crystal  space group  system  theory  result  observed
orthorhombic AlB2N3  Amm2  external pressure of 3 GPa  PBE+D3(BJ)  lattice constant a 6.233 Å; lattice constant b 2.686 Å; lattice constant c 14.40 Å; density 2.496 g/cm³; mean distance to the nearest neighbour 1.541 Å; shortest distance from N to its first shell of neighbours 1.356 Å  -
orthorhombic ordered Sc0.75In0.125Al0.125N  Pmmm  uniaxial [100] strain of +0.75%  PBE  lattice constant a 3.207 Å; lattice constant b 6.337 Å; lattice constant c 9.011 Å; density 4.747 g/cm³; mean distance to the nearest neighbour 2.192 Å; shortest distance from Al to its first shell of neighbours 2.170 Å  -
orthorhombic Hf2Au3Ga3  Amm2  uniaxial [001] strain of -0.8%  PBEsol  lattice constant a 4.638 Å; lattice constant b 5.963 Å; lattice constant c 9.906 Å; density 14.03 g/cm³; mean distance to the nearest neighbour 2.811 Å; shortest distance from Ga to its first shell of neighbours 2.806 Å  -
tetragonal CaTi2Pb2  P4/nmm  external pressure of 8 GPa  PBEsol  lattice constant a 4.228 Å; lattice constant c 12.65 Å; density 8.083 g/cm³; mean distance to the nearest neighbour 2.818 Å; shortest distance from Ti to its first shell of neighbours 2.634 Å; longest distance from Ti to its first shell of neighbours 2.989 Å  -
trigonal CrTi4NbN6  P-3m1  -  PBEsol  lattice constant a 2.987 Å; lattice constant c 14.52 Å; density 6.222 g/cm³; mean distance to the nearest neighbour 2.093 Å; shortest distance from Cr to its first shell of neighbours 2.049 Å; longest distance from Cr to its first shell of neighbours 2.049 Å  -
inverse trirutile Mn2TeO6  P4_2/mnm  uniaxial [110] strain of -3%  PBEsol  lattice constant a 4.490 Å; lattice constant c 9.191 Å; density 5.979 g/cm³; mean distance to the nearest neighbour 1.919 Å; shortest distance from Mn to its first shell of neighbours 1.887 Å; longest distance from Mn to its first shell of neighbours 1.946 Å  unstrained Mn2TeO6 (trirutile, P42/mnm): a = 4.608, c = 9.114 Å (powder, X-ray diffraction), density 5.69 g/cm³ (powder, 293 K, pycnometry)
hexagonal Sb2Te  P-3m1  +1% biaxial strain in the (0001) plane  PBE+D3(BJ)  lattice constant a 4.350 Å; lattice constant c 17.03 Å; density 6.627 g/cm³; mean distance to the nearest neighbour 3.002 Å; shortest distance from Te to its first shell of neighbours 3.023 Å; longest distance from Te to its first shell of neighbours 3.398 Å  unstrained Sb2Te (P-3m1): a = 4.272, c = 17.633 Å
cubic CaAu5  F-43m  -2% isotropic strain within the (111) plane  PBEsol  lattice constant a 7.668 Å; density 15.11 g/cm³; mean distance to the nearest neighbour 2.838 Å; shortest distance from Au to its first shell of neighbours 2.669 Å; longest distance from Au to its first shell of neighbours 3.400 Å; strain normal to the (111) plane 1.939 %  unstrained CaAu5 (F-43m): a = 7.747 Å (powder)
tetragonal GeBiSbTe4  I-4m2  -  PBE  lattice constant a 6.184 Å; lattice constant c 12.15 Å; density 6.530 g/cm³; mean distance to the nearest neighbour 3.050 Å  -
rhombohedral LaLuAl2O6  R32  +2.4% isotropic strain within the (0001) plane  PBEsol  lattice constant a 5.412 Å; lattice constant c 12.65 Å; density 7.200 g/cm³; mean distance to the nearest neighbour 2.000 Å; shortest distance from La to its first shell of neighbours 2.390 Å; longest distance from La to its first shell of neighbours 2.390 Å  -
cubic CsRbPtI6  F-43m  -0.8% isotropic strain within the (111) plane  r2SCAN  lattice constant a 11.43 Å; density 5.227 g/cm³; mean distance to the nearest neighbour 2.992 Å; shortest distance from Pt to its first shell of neighbours 2.696 Å; longest distance from Pt to its first shell of neighbours 2.696 Å; strain normal to the (111) plane 0.464 %  -
α-Al2S3  -  -  PBE  lattice constant a 6.625 Å; lattice constant c 17.32 Å; density 2.272 g/cm³; mean distance to the nearest neighbour 2.267 Å; shortest distance from S to its first shell of neighbours 2.244 Å; longest distance from S to its first shell of neighbours 2.503 Å  a = 6.423, c = 17.83 Å (single crystal, X-ray diffraction), density 2.32 g/cm³ (single crystal)
CoNi3B2  Fmm2  -1% uniaxial strain along [001]  PBEsol  lattice constant a 4.197 Å; lattice constant b 6.974 Å; lattice constant c 6.896 Å; density 8.445 g/cm³; mean distance to the nearest neighbour 2.097 Å; shortest distance from Co to its first shell of neighbours 2.104 Å  -
monoclinic ordered Cd2P3I0.5Cl0.5  C2  -0.8% isotropic strain within the (010) plane  r2SCAN  lattice constant a 8.126 Å; lattice constant b 9.292 Å; lattice constant c 7.506 Å; density 4.748 g/cm³; mean distance to the nearest neighbour 2.428 Å; shortest distance from P to its first shell of neighbours 2.184 Å  -
PbSn9  C2  -  PBEsol  lattice constant a 10.44 Å; lattice constant b 8.366 Å; lattice constant c 6.274 Å; density 7.749 g/cm³; mean distance to the nearest neighbour 3.018 Å; β of the conventional cell 93.82 °  -
InGaPSb  R3m  +0.75% uniaxial strain along [0001]  PBEsol  lattice constant a 4.204 Å; lattice constant c 21.29 Å; density 5.158 g/cm³; mean distance to the nearest neighbour 2.556 Å; shortest distance from In to its first shell of neighbours 2.540 Å; longest distance from In to its first shell of neighbours 2.730 Å  -